DFT results

Compound & Space group & System & Method & Remark & Result & expt. \\
\hline
Li$_2$SiO$_3$ & Cmc2$_1$, No. 36 & +1.2% uniaxial strain along [010] & PET-MAD-S 1.6+D3(BJ) (machine-learned potential) & - & E(ε) − E(0) 0.537 meV atom⁻¹; axial stress under uniaxial loading (tensile positive) 1.516 GPa & - \\
LaRuCrSi$_2$ & I$\bar{4}$m2, No. 119 & - & HSE12s & - & net spin moment 0.55 μ_B/atom & - \\
Ti$_5$Mo$_4$ & P$\bar{3}$m1, No. 164 & -2.4% biaxial strain in the (10-10) plane & PBEsol & - & cell volume per atom 15.3 Å³ per atom & - \\
Al$_4$GaInSb$_4$As$_2$ & #8 & - & revM11 & - & computed electronic band gap 5.17 eV & - \\
Fe$_3$Sn$_2$ & R$\bar{3}$m, No. 166 & +3% biaxial strain in the (0001) plane & MACE-MPA-0 (machine-learned potential) & - & E(ε) − E(0) 14.30 meV atom⁻¹; avg. in-plane stress (+ = tension) 4.275 GPa & - \\
BaCoF$_6$ & R$\bar{3}$m, No. 166 & - & HSE06 & - & computed electronic band gap 2.81 eV & - \\
FeTaTe$_3$ & P2$_1$/m, No. 11 & spins alternating (010) planes & LDA & doubtful: it includes the strain energy of another functional's geometry & total energy with respect to the ferromagnetically initialised solution 69.97 meV per Fe atom & - \\
C$_8$H$_{14}$O$_6$Se$_2$ & P$\bar{1}$, No. 2 & - & r2SCAN+D3(BJ)-ATM & - & ΔE$_f$ -0.46 eV per atom & - \\
ZrSi$_5$N$_8$ & F$\bar{4}$3m, No. 216 & - & PBEsol & - & electron effective mass m* 0.50 m_e & - \\
C$_6$H$_2$B$_2$Cl$_2$O$_4$ & P$\bar{1}$, No. 2 & at 4 GPa & r2SCAN+D3(BJ)-ATM & doubtful & m$_h$* (harmonic average over directions) 1.279 m_e & - \\
Na$_4$NpO$_5$ & I4/m, No. 87 & - & PBEsol & - & calculated density 5.223 g cm⁻³; nearest-neighbor distance averaged over all atoms 2.160 Å; cell length a 7.532 Å; unit-cell edge length c 4.584 Å; ⟨d$_{NN}$⟩ (Na site, 6-fold coordination) 2.437 Å & a = 7.535, c = 4.616 Å (298 K, diffraction) \\
PdPt$_3$Se$_8$ & R$\bar{3}$, No. 148 & +1.6% biaxial strain in the (0001) plane & GFN1-xTB (tight binding) & - & density of states within about 0.4 eV of the Fermi energy 0.478 states/eV per atom; E(ε) − E(0) 3.458 meV atom⁻¹; avg. in-plane stress (+ = tension) 1.656 GPa & - \\
BaTiRuO$_6$ & P$\bar{3}$1c, No. 163 & - & PBEsol & - & ΔE$_f$ -2.18 eV per atom & - \\
ZrTiPt2Si2 & P-4m2 & - & N12 & - & stiffness matrix element C13 139.7 GPa; stiffness matrix element C33 244.1 GPa; stiffness matrix element C44 84.14 GPa; ν$_{VRH}$ 0.323; longitudinal wave speed c$_L$ in a polycrystal 5.367 km/s; transverse elastic wave velocity in the polycrystal 2.748 km/s & - \\
MnCo2Ni8 & C2/m & - & vdW-DF-cx & - & density of states within about 0.4 eV of the Fermi energy 1.291 states/eV per atom; spin polarisation near the Fermi level -40.39 %; largest local magnetic moment (spin contribution) 3.044 Bohr magnetons & - \\
Tl$_3$WO$_3$F$_3$ & R3, No. 146 & at 4 GPa & PBEsol & - & m$_h$* (harmonic average over directions) 1.658 m_e & - \\
TaFeGa$_5$ & P4/mmm, No. 123 & -1.5% biaxial strain in the (001) plane & PET-OMat-S (machine-learned potential) & - & cell volume per atom 15.5 Å³ per atom & - \\
HfTi$_5$C$_4$ & P3m1, No. 156 & at 8 GPa & PET-OMat-S (machine-learned potential) & - & cell volume per atom 12.3 Å³ per atom & - \\
PNO$_2$Br$_6$ & C2/m, No. 12 & - & rev-vdW-DF2 & - & avg. 1NN shell distance (Br site) 2.399 Å & - \\
Sc$_5$GeS$_4$ & I4/m, No. 87 & - & LDA & - & density of states within about 0.2 eV of the Fermi energy 0.449 states/eV per atom & - \\
AlTaO$_4$ & Cmcm, No. 63 & - & PBEsol & - & Hill shear modulus 49.78 GPa; polycrystalline Young's modulus (Hill) 127.6 GPa; ν$_{VRH}$ 0.282; longitudinal wave speed c$_L$ in a polycrystal 5.086 km/s; transverse elastic wave velocity in the polycrystal 2.802 km/s & - \\
BaHg$_2$ & Imma, No. 74 & - & HSE06 & - & bulk modulus K 22 GPa & - \\
LaTlSeTe & R3m, No. 160 & - & WC & - & m$_h$* (harmonic average over directions) 0.323 m_e & - \\
FePO$_4$ & I4$_1$/a, No. 88 & at 6 GPa & HSE12 & - & computed electronic band gap 3.96 eV & - \\